First-principles data

LDA predicts that TlMnO3 in R3c (remark: doubtful: it includes the strain energy of another functional's geometry) has an E_f of -1.42 eV atom⁻¹. PBE predicts that SnTiN2 in Ima2 has a mh* (harmonic average over directions) of 0.418 m0. HSE06@PBE predicts that β-Si3N4 in P63/m (+1.5% shear strain between [11-20] and [1-100]) has a computed Eg^dir of 5.957 eV. Experiment gives unstrained Si3N4 (cubic spinel, Fd-3m) a band gap of 4.8 eV (powder, soft X-ray absorption and emission spectroscopy). rigid-ion Morse (force field) gives Mg2SnSiO6 in R3 an atomic volume of 10.3 Å3/atom. WC predicts that InGa2BN4 in Cm (remark: doubtful: it includes the strain energy of another functional's geometry) has an E_f of -0.26 eV atom⁻¹. MACE-MPA-0 (machine-learned potential) gives TaZn3 in Pm-3m an atomic volume of 15.2 Å3/atom. PBE+D3(BJ) predicts that Hf3SnTe8 in P-3m1 has an average DOS within approximately ±0.4 eV of the Fermi level of 0.346 states/eV per atom. PET-OMAD-S+D3(BJ) (machine-learned potential) predicts that Al2NP in P3m1 (at a pressure of 15 GPa) has an atomic volume of 13.1 Å3/atom. MEAM (force field) predicts that MnFe4Co3 in Cmm2 (+0.75% biaxial strain in the (001) plane) has an atomic volume of 11.6 Å3/atom. PBEsol gives CsKAgInCl6 in P42/mmc an E_f of -1.38 eV atom⁻¹. LDA gives MgBe2P2 in P-3m1 (-2.4% uniaxial strain along [11-20], other dimensions held) an elastic strain energy of 5.488 meV per atom and an axial stress under uniaxial loading (tensile positive) of -5.394 GPa. r2SCAN0 gives CaMg2Bi2 in P-3m1 (+1% [1-100] uniaxial strain, lateral dimensions fixed) a computed bandgap of 1.95 eV.